As measured, MnCoGe (P63/mmc) has an ordered moment of 2.4 μB (hexagonal Ni2In-type, for Mn, NMR). PBEsol predicts that Ni2In-type MnCoGe has a D(E) averaged from about 0.4 eV below to about 0.4 eV above E$_{F}$ of 0.784 states/eV per atom, a near-E$_{F}$ spin polarization of -10.76 % and a maximum local spin moment of 2.457 Bohr magnetons. r2SCAN+SOC gives $\mathrm{Mo_{Nb}}$ in ScNbAs [P4/nmm] (substituted fraction x = 1/8) a D(E) averaged from about 0.4 eV below to about 0.4 eV above E$_{F}$ of 0.575 states/eV per atom. r2SCAN gives neutral $\mathrm{Sb_{Sr}}$ in Sr$_{4}$Sb$_{3}$ [I$\bar{4}$3d] (28 atoms per supercell) a D(E) averaged from about 0.4 eV below to about 0.4 eV above E$_{F}$ of 0.583 states/eV per atom. PBEsol gives HfPdIn2 [P4/mmm] a D(E) averaged from about 0.4 eV below to about 0.4 eV above E$_{F}$ of 0.417 states/eV per atom. BEEF-vdW gives NbC [P-6m2] a D(E) averaged from about 0.4 eV below to about 0.4 eV above E$_{F}$ of 0.768 states/eV per atom. optB88-vdW predicts that neutral $\mathrm{V_{Ir}}$ (site 1 of 2) in Ti$_{3}$Nb$_{3}$Ir$_{2}$ [Pmm2] (32 atoms per supercell) has a D(E) averaged from about 0.4 eV below to about 0.4 eV above E$_{F}$ of 0.987 states/eV per atom. r2SCAN+SOC predicts that ScTi$_{2}$PtN [I4/mcm] has a D(E) averaged from about 0.4 eV below to about 0.4 eV above E$_{F}$ of 0.497 states/eV per atom. rSCAN gives Na substituting for Si in C40 TaSi2 [P6422] (16.7% Na) a D(E) averaged from about 0.4 eV below to about 0.4 eV above E$_{F}$ of 0.433 states/eV per atom. HSE06 predicts that $\mathrm{Sn_{Ni}}$ (6-fold site) in GdNi$_{7}$O$_{12}$ [Im$\bar{3}$] (substituted fraction x = 1/14) has a D(E) averaged from about 0.4 eV below to about 0.4 eV above E$_{F}$ of 0.000 states/eV per atom, a net magnetic moment of the simulation cell (spin only) of 28 Bohr magnetons and a maximum local spin moment of 6.952 Bohr magnetons. r2SCAN predicts that Ti$_{3}$Zr$_{2}$C$_{2}$N$_{3}$ [C2/m] has a D(E) averaged from about 0.4 eV below to about 0.4 eV above E$_{F}$ of 0.316 states/eV per atom. r2SCAN+SOC predicts that ordered WGe$_{0.5}$Si$_{1.5}$ [P2$_{1}$/m] has a D(E) averaged from about 0.4 eV below to about 0.4 eV above E$_{F}$ of 0.128 states/eV per atom. BEEF-vdW predicts that Ru substituting for Ir in CaZrIr4Si4 [P4/mmm] (1 in 12) has a D(E) averaged from about 0.4 eV below to about 0.4 eV above E$_{F}$ of 0.331 states/eV per atom. r2SCAN gives $\mathrm{Ga_{Si}}$ (next to 9 Ir and 1 Ni) in Ir$_{3}$NiSi$_{2}$ [Pmc2$_{1}$] (substituted fraction x = 1/8) a D(E) averaged from about 0.4 eV below to about 0.4 eV above E$_{F}$ of 0.554 states/eV per atom. r2SCAN+SOC gives $\mathrm{Hf_{Sc}}$ (site 2 of 3) in Sc$_{5}$Ir$_{3}$ [P$\bar{1}$] (substituted fraction x = 1/20) a D(E) averaged from about 0.4 eV below to about 0.4 eV above E$_{F}$ of 0.671 states/eV per atom. r2SCAN+rVV10 gives $\mathrm{Mn_{Ni}}$ in Rh$_{3}$NiZn$_{4}$ [P4/mmm] (substituted fraction x = 1/4) a D(E) averaged from about 0.4 eV below to about 0.4 eV above E$_{F}$ of 0.511 states/eV per atom, a near-E$_{F}$ spin polarization of -6.86 %, a net magnetic moment of the simulation cell (spin only) of 4.358 Bohr magnetons and a maximum local spin moment of 3.959 Bohr magnetons. r2SCAN gives Au$_{3}$Cu$_{5}$Sn$_{8}$ [P3m1] a D(E) averaged from about 0.4 eV below to about 0.4 eV above E$_{F}$ of 0.326 states/eV per atom. PBEsol predicts that Sc$_{6}$O$_{5}$ [C2/m] has a D(E) averaged from about 0.4 eV below to about 0.4 eV above E$_{F}$ of 0.464 states/eV per atom. PBEsol predicts that a neutral C interstitial in Au10Zn2Bi [P-1] (26-atom cell) has a D(E) averaged from about 0.4 eV below to about 0.4 eV above E$_{F}$ of 0.320 states/eV per atom. r2SCAN+rVV10 predicts that Ti$_{7}$C$_{3}$N$_{4}$ [R$\bar{3}$m] has a D(E) averaged from about 0.4 eV below to about 0.4 eV above E$_{F}$ of 0.316 states/eV per atom. r2SCAN predicts that Ti$_{4}$CuNi [P4/mmm] has a D(E) averaged from about 0.4 eV below to about 0.4 eV above E$_{F}$ of 0.725 states/eV per atom, an arithmetic mean of the Voigt and Reuss shear moduli of 61.09 GPa, a Hill-averaged Young's modulus of 160.2 GPa, a second-order elastic constant C$_{11}$ of 235.0 GPa, a second-order elastic constant C$_{12}$ of 77.29 GPa and a second-order elastic constant C$_{13}$ of 120.0 GPa. PBEsol predicts that tetragonal Na₂LaRuO₆ [I4/mmm] has a D(E) averaged from about 0.4 eV below to about 0.4 eV above E$_{F}$ of 0.431 states/eV per atom. r2SCAN gives $\mathrm{F_{N}}$ in ZrWN [P4/nmm] (substituted fraction x = 1/8) a D(E) averaged from about 0.4 eV below to about 0.4 eV above E$_{F}$ of 0.824 states/eV per atom. PBEsol predicts that $\mathrm{N_{O}}$ (site 1 of 4) in Ba$_{2}$Ta$_{5}$O$_{9}$ [P4/mmm] (substituted fraction x = 1/18) has a D(E) averaged from about 0.4 eV below to about 0.4 eV above E$_{F}$ of 0.185 states/eV per atom. TM predicts that $\mathrm{Mo_{Cr}}$ in TiCr$_{2}$ [Fd$\bar{3}$m] (substituted fraction x = 1/16) has a D(E) averaged from about 0.4 eV below to about 0.4 eV above E$_{F}$ of 0.672 states/eV per atom. HSE06 predicts that molybdenum boron carbide (Mo$_{2}$BC) [Cmcm] has a D(E) averaged from about 0.4 eV below to about 0.4 eV above E$_{F}$ of 0.297 states/eV per atom. BEEF-vdW gives Pd$_{3}$AgHg$_{3}$ [C2/m] a D(E) averaged from about 0.4 eV below to about 0.4 eV above E$_{F}$ of 0.300 states/eV per atom. BLYP predicts that Fe$_{4}$Pt$_{3}$Ni$_{5}$ [Pm] has a D(E) averaged from about 0.4 eV below to about 0.4 eV above E$_{F}$ of 0.961 states/eV per atom, a near-E$_{F}$ spin polarization of -51.34 % and a maximum local spin moment of 2.820 Bohr magnetons. r2SCAN gives ScAg2In4 [P4/mmm] a D(E) averaged from about 0.4 eV below to about 0.4 eV above E$_{F}$ of 0.347 states/eV per atom. PBEsol gives $\mathrm{Ni_{Cr}}$ in CrRh$_{3}$ [P6$_{3}$/mmc] (x_Ni = 25%) a D(E) averaged from about 0.4 eV below to about 0.4 eV above E$_{F}$ of 1.213 states/eV per atom, a near-E$_{F}$ spin polarization of 13.74 %, a net magnetic moment of the simulation cell (spin only) of 1.71 Bohr magnetons and a maximum local spin moment of 1.090 Bohr magnetons. TM predicts that $\mathrm{Hf_{Ti}}$ in epsilon-dititanium nitride (x_Hf = 12.5%) has a D(E) averaged from about 0.4 eV below to about 0.4 eV above E$_{F}$ of 0.489 states/eV per atom. HISS gives LaRh$_{6}$In$_{5}$ [Cmmm] a D(E) averaged from about 0.4 eV below to about 0.4 eV above E$_{F}$ of 0.260 states/eV per atom. HSE06 predicts that neutral $\mathrm{W_{i}}$ in YW$_{4}$O$_{12}$ [I4/mmm] (34 atoms per supercell) has a D(E) averaged from about 0.4 eV below to about 0.4 eV above E$_{F}$ of 0.266 states/eV per atom.